Simulation summary

Calculations on a (010)-cut slab of MgHgS2 (~9 Å thick, indexed on the ordered crystal's axes) with DFT-HSE06 yield a calculated VBM–CBM gap of 2.3 eV.
Calculations on Sr2IrO3 (Immm) with HSEsol yield a calculated VBM–CBM gap of 0.0 eV.
With N12-SX, we obtain for Rb2HfCl6 (R-3) a calculated VBM–CBM gap of 5.6 eV.
With LAK, we obtain for the (110) surface plane of Na2AgCl3 (I4/mmm) (film thickness 11.1 Å) a calculated VBM–CBM gap of 3.1 eV.
With HSE12, we obtain for Li3TbBi2 (P-3m1) a calculated VBM–CBM gap of 0.0 eV.
Calculations on the (001) surface plane of IrSiTe (P2_1/c) (film thickness 11.6 Å) with HSE12s yield a calculated VBM–CBM gap of 0.0 eV.
Calculations on the (110) surface plane of Rb2KOCl (Cmcm) (film thickness 11.8 Å) with HSE12s yield a calculated VBM–CBM gap of 1.8 eV.
Calculations on Al2Ga4P5As (P1) with GW (G0W0@r²SCAN) yield a calculated VBM–CBM gap of 2.3 eV.
With r²SCAN+rVV10, we obtain for the (100) surface plane of CaRhNiSi2 (I-4m2) (film thickness 4.0 Å) a calculated VBM–CBM gap of 0.0 eV.
Calculations on RbScO2 (I-42d) with HISS yield a calculated VBM–CBM gap of 5.7 eV.
Calculations on the (110) surface plane of RbK2P (Fm-3m) (film thickness 11.2 Å) with DFT-HSE06 yield a calculated VBM–CBM gap of 0.7 eV.
Calculations on a sheet of SnCl2 (C2/m) (2 layers) with DFT-r2SCAN yield a calculated VBM–CBM gap of 2.9 eV. Experimentally, bulk SnCl2 (Pnma) has a band gap of 3.9 eV (300 K, diffuse reflectance).
Calculations on MoSSe (R3m) with HSE06+D3 yield a calculated VBM–CBM gap of 1.3 eV. In experiments on MoSSe (P3m1), the optical gap is 1.78 eV (film, 1 layer, 0 K, photoluminescence of the neutral exciton).
Calculations on Zr4CoPt (P4/mcc) with DFT-HSE06 yield a calculated VBM–CBM gap of 0.0 eV.
Calculations on Nb2CrCo (P4/mmm) with HISS yield a calculated VBM–CBM gap of 0.0 eV.
With DFT-HSE06, we obtain for Zr3Ir2AuAl3 (P-62m) a calculated VBM–CBM gap of 0.0 eV.
Calculations on the (11-20) surface plane of CsPbTlBr6 (P312) (film thickness 3.8 Å) with DFT-r2SCAN yield a calculated VBM–CBM gap of 2.3 eV.
Calculations on PoGa2Se4 (I4/m) with DFT-HSE06 yield a calculated VBM–CBM gap of 2.1 eV.
Calculations on CsRbLiSb (P2_1/m) with DFT-HSE06 yield a calculated VBM–CBM gap of 1.5 eV.
With HSE03, we obtain for TaAg (Pm-3m) a calculated VBM–CBM gap of 0.0 eV.
With HSEsol, we obtain for the (10-11) surface plane of Sr4In2Ga (R-3m) (film thickness 4.8 Å) a calculated VBM–CBM gap of 0.0 eV.
Calculations on Ga2AlInSe6 (Cm) with HSE06+D3 yield a calculated VBM–CBM gap of 2.3 eV.
Calculations on the (110) surface plane of TaRuAu (I4mm) (film thickness 7.0 Å) with HSEsol yield a calculated VBM–CBM gap of 0.0 eV.
Calculations on Fe2PtCo6 (C2/m) with DFT-r2SCAN yield a calculated VBM–CBM gap of 0.0 eV.